First-principles data

crystal; space group; method; volume [A^3/atom]; observed
magnesium cadmium zinc selenide (MgCdZnSe3); Imm2, orthorhombic; DFT-LDA; 25.1; -
intermetallic Ti3Pt4Bi4; I-42m, tetragonal; DFT (PBEsol); 22.5; -
WSTe; Pmma, orthorhombic; HSE06+D3; 21.5; -
K2OsO2Cl4; I4/mmm; HSE06 hybrid DFT; 25.0; volume = 23.76 Å³/atom (diffraction)